DFT results

Formula; Symmetry; System; Functional; Remark; Maximum zone-center phonon frequency (no LO-TO splitting) [cm-1]; measured
hexagonal BN; -; [11-20] axis strained uniaxially by +2%; GFN1-xTB (tight binding); without LO-TO splitting; 1230; unstrained BN (hexagonal layered (h-BN), P63/mmc): highest zone-centre phonon 1365 cm⁻¹ (powder, Raman spectroscopy)
ordered Hf0.5Zr0.5; P-6m2, hexagonal; (0001) plane strained biaxially by +2%, remaining dimensions unchanged; SevenNet-l3i5 (machine-learned potential); without LO-TO splitting; 88; -